{"compound": "BeZn2SSe2", "space_group": "P3m1, #156", "method": "r²SCAN", "remark": "without LO-TO splitting", "highest Γ-point phonon frequency [1/cm]": 533}
{"compound": "MgSiO3 (magnesium metasilicate)", "space_group": "Cm, #8", "method": "rigid-ion Morse (force field)", "remark": "doubtful: it relaxed to a cell whose proportions differ from the given one's by over 8%; without LO-TO splitting", "highest Γ-point phonon frequency [1/cm]": 964, "lab value": "MgSiO3 (R-3): highest zone-centre phonon = 802 cm⁻¹ (powder, 293 K, Raman spectroscopy)"}
{"compound": "HfSSe", "system": "two-dimensional crystal, uniaxial strain of +0.8% parallel to the shortest primitive vector", "method": "GGA-PBE", "remark": "without LO-TO splitting", "highest Γ-point phonon frequency [1/cm]": 305}
{"compound": "ordered In1.5Al0.5O3", "space_group": "R3, #146", "method": "GGA-PBEsol", "remark": "without LO-TO splitting", "highest Γ-point phonon frequency [1/cm]": 628}
{"compound": "BiSbS3", "space_group": "R3m, #160", "method": "PET-OMat-S+D3(BJ) (machine-learned potential)", "remark": "without LO-TO splitting", "highest Γ-point phonon frequency [1/cm]": 277}
{"compound": "LaLuO3 (lanthanum lutetium oxide)", "space_group": "P3m1, #156", "system": "ε_biax = +2% in the (0001) plane", "method": "GGA-PBEsol", "remark": "without LO-TO splitting", "highest Γ-point phonon frequency [1/cm]": 518}
{"compound": "RuCoAl2", "space_group": "P4/mmm", "system": "-1.6% biaxial strain in the (001) plane", "method": "r²SCAN", "remark": "without LO-TO splitting", "highest Γ-point phonon frequency [1/cm]": 394}
{"compound": "HfPtS2Se2", "space_group": "Pm, #6", "system": "[010]–[100] shear strain: +2.25%", "method": "PBE+D3(BJ)", "remark": "without LO-TO splitting", "highest Γ-point phonon frequency [1/cm]": 327}
{"compound": "GeSSe", "space_group": "P3m1, #156", "method": "DFT-LDA", "remark": "without LO-TO splitting", "highest Γ-point phonon frequency [1/cm]": 352}
{"compound": "Bi4O3S3", "space_group": "C2, #5", "method": "PBE+D3(BJ)", "remark": "without LO-TO splitting", "highest Γ-point phonon frequency [1/cm]": 412}
{"compound": "InBP2", "space_group": "R3m", "method": "PET-OMat-S (machine-learned potential)", "remark": "without LO-TO splitting", "highest Γ-point phonon frequency [1/cm]": 732}
{"compound": "InGaY2N4", "space_group": "P-42m, #111", "method": "GGA-PBEsol", "remark": "without LO-TO splitting", "highest Γ-point phonon frequency [1/cm]": 599}